{"formula": "La2SbTe3", "sg": "P-4m2, No. 115", "case": "(111) slab", "xc": "r2SCAN+rVV10", "surface energy [J/m2]": 0.66}
{"formula": "orthorhombic lithium copper vanadate", "measured": "optical gap 2.15 eV (single crystal, along b, ellipsometry on cooling)", "xc": "r2SCAN", "calculated band gap [eV]": 1.08}
{"formula": "YBiSe3", "sg": "R3m, No. 160", "case": "neutral V_Se defect", "xc": "HSE06+D3", "change of the net moment by a vacancy [μB]": 0.00}
{"formula": "GeS", "sg": "Cmcm", "xc": "r2SCAN+D4", "shear modulus [GPa]": 19, "Young's modulus [GPa]": 46}
{"formula": "scheelite-type lutetium orthovanadate", "sg": "I41/a, No. 88", "xc": "r2SCAN", "formation energy [eV/atom]": -3.23}
{"formula": "TiMoC2", "sg": "R-3m, No. 166", "case": "(10-14) slab", "xc": "RPBE", "adsorption energy of H by RPBE [eV]": 0.07, "adsorption energy of N by RPBE [eV]": -0.11, "adsorption energy of H less that of N by RPBE [eV]": 0.18}
{"formula": "Y15RuO16(O2)8", "sg": "Cm, No. 8", "xc": "HSE06", "calculated band gap [eV]": 2.88}
{"formula": "Sr2ZnO3", "sg": "C2/c, No. 15", "xc": "HSE06", "volume [Å³/atom]": 15.2}
{"formula": "TiPtZn2", "sg": "Fm-3m, No. 225", "case": "(110) slab", "xc": "LDA", "surface energy [J/m2]": 1.79}
{"formula": "R-niobium pentoxide", "case": "neutral V_O defect", "xc": "r2SCAN", "remark": "unsure", "change of the net moment by a vacancy [μB]": 0.00}
{"formula": "CdSnGeAsP", "sg": "P1, No. 1", "case": "(001) slab", "xc": "r2SCAN+rVV10", "surface energy [J/m2]": 0.84}
{"formula": "Sr3Nb4O12", "sg": "Im-3", "xc": "r2SCAN", "volume [Å³/atom]": 13.4}